Crystal	Space group	System	expt.	Theory	Remark	Result
4H-ZnS	P63mc	(11-20) surface, 9.5 Å film	ZnS (phase not stated): ionisation energy = 7.6 eV	PBEsol	-	VBM depth below vacuum 6.13 eV
orthorhombic SbSI (antimony sulphoiodide)	No. 62	-	-	PBE+D3(BJ)	doubtful	direction-averaged hole mass m$_h$ (harmonic mean) 0.584 m₀
rhombohedral CHf$_2$O	No. 166	neutral interstitial O, 28-atom supercell	-	r2SCAN	-	max. displacement of host atoms 0.452 Å
hexagonal MoN$_2$Nb(11-20) slab	No. 194	5.8 Å thick film	-	PBE	-	E$_{surf}$ 2.46 J m⁻²
trigonal Ge$_2$Se$_2$SnTe	No. 156	-	-	LDA	-	theoretical VBM–CBM gap 0.38 eV
MgSe	-	(11-20) film, about 8 Å thick, with Te for the outermost Se	-	HSE06	-	conduction band minimum below the vacuum level 3.07 eV
In$_3$S$_2$Sb$_3$Se$_4$Te$_3$	-	2D slab	-	LDA	doubtful: it includes the strain energy of another functional's geometry	alloy formation energy referenced to the corresponding InSbSe$_2$Te and InSbS$_2$Te sheets 2.643 meV/atom
orthorhombic Al$_8$Cu$_4$Lu	No. 71	neutral Al-on-Cu antisite defect, 26-site supercell, all Δμ = 0 relative to the elemental phases	-	PBE	-	defect formation enthalpy ΔH$_f$ 1.26 eV
monoclinic As$_2$BaNi$_2$(010) slab	No. 12	8.4 Å thick film	-	PBEsol	-	mean density of states in a window of roughly ±0.2 eV centred on E$_F$ 0.720 states/eV per atom
orthorhombic Ag$_3$Cu$_3$In$_2$	No. 25	-	-	PBE+D3	-	mean density of states in a window of roughly ±0.4 eV centred on E$_F$ 0.268 states/eV per atom
Ag	Fm-3m	Co substituting for Ag, 1 in 27	-	SevenNet-l3i5 (machine-learned potential)	-	energy of substitution 1.29 eV
α-elemental tin(111) slab	No. 227	H-passivated thin film, t = 11.5 Å	bulk Sn (Fd-3m): band gap = 0 eV (at an unstated temperature)	r2SCAN+SOC	doubtful: the gap is so narrow that the bands may be crossed or inverted	theoretical minimum direct band gap 0.083 eV
cubic Ca$_2$H$_6$Os(111) slab	No. 225	12.4 Å thick film	-	PBE0@PBE	-	VBM depth below vacuum 5.10 eV
hexagonal Al$_2$SSe	No. 187	-	-	LDA	-	formation energy -0.84 eV per atom
monoclinic Ge$_5$HfN$_4$O$_6$	No. 8	-	-	MACE-MPA-0+D3(BJ) (machine-learned potential)	-	bulk elastic modulus 154 GPa
monoclinic LaO$_8$Ta$_2$Y	No. 3	neutral O vacancy (site 2 of 4), 24-site supercell, all Δμ = 0 relative to the elemental phases	-	MACE-MPA-0 (machine-learned potential)	-	defect formation enthalpy ΔH$_f$ 6.37 eV
In4PAs3	R3m	neutral As vacancy (site 3 of 3), 32-atom cell, from the pure elements	-	revTPSS	doubtful: it includes the strain energy of another functional's geometry	defect formation enthalpy ΔH$_f$ 2.33 eV
tetragonal F$_4$GaRb(100) slab	No. 119	14.8 Å thick film	-	LDA	-	mean NN distance 1.962 Å; film thickness measured between the outermost atomic centers 13.95 Å; minimum interatomic distance 1.812 Å
zinc-blende boron monophosphide(110) slab	-	8.0 Å thick film	-	WC	doubtful: it includes the strain energy of another functional's geometry	E$_{surf}$ 2.21 J m⁻²
zinc aluminate spinel	-	neutral Zn vacancy, 28-atom supercell	-	LDA	-	net spin magnetic moment per cell 2 μB; highest spin magnetic moment among all atomic sites 0.419 μB
tetragonal AuMgPd$_6$	No. 123	-	-	LDA	-	mean density of states in a window of roughly ±0.4 eV centred on E$_F$ 0.886 states/eV per atom
monoclinic CN$_2$Nb$_2$Zr	No. 12	substitutional Hf on the Zr site, on 1 of 5 sublattice sites	-	LDA	-	mean density of states in a window of roughly ±0.4 eV centred on E$_F$ 0.377 states/eV per atom
Cu2AgTaSe4	P-42m	Sn substituting for Ta, 1 in 4	-	MACE-MPA-0 (machine-learned potential)	-	energy of substitution 3.05 eV
hcp palladium(10-10) slab	No. 194	11.8 Å thick film	-	PBEsol	-	mean density of states in a window of roughly ±0.2 eV centred on E$_F$ 2.081 states/eV per atom
orthorhombic As$_4$GaIn$_3$	No. 38	neutral As vacancy (next to 1 Ga and 3 In), 32-atom supercell	-	PBEsol	-	average nearest-neighbor outward relaxation at the defect site -0.174 Å; max. displacement of host atoms 0.798 Å
chalcopyrite copper indium selenide(110) slab	-	6.2 Å thick film	CuInSe2 (chalcopyrite, I-42d): electron affinity = 4.58 eV (300 K)	PBE+D3(BJ)	-	conduction band minimum below the vacuum level 4.24 eV
Sr2SnBiP2	P4mm	(110) surface, 9.4 Å film	-	PBE	-	E$_{surf}$ 0.36 J m⁻²
monoclinic B$_3$C$_2$Hf$_2$Nb$_4$	No. 5	-	-	PBEsol	-	atomic volume 13.0 Å³/atom
hexagonal MgSe$_2$Zn(10-10) slab	No. 186	10.8 Å thick film	-	PET-OMAD-S (machine-learned potential)	-	E$_{surf}$ 0.46 J m⁻²
monoclinic Cu$_5$In$_3$O$_4$	No. 3	-	-	r2SCAN	doubtful	mean density of states in a window of roughly ±0.4 eV centred on E$_F$ 0.166 states/eV per atom
scheelite calcium wolframate	-	substitutional Nb on the W site, on 1 of 4 sublattice sites	-	PBE	-	net spin magnetic moment per cell 1 μB; highest spin magnetic moment among all atomic sites 0.142 μB
tetragonal CsBr (caesium bromide)	No. 139	substitutional S on the Br site, 1-in-16 doping, with -1.5% equibiaxial strain parallel to (001)	-	PBE	doubtful	highest spin magnetic moment among all atomic sites 0.437 μB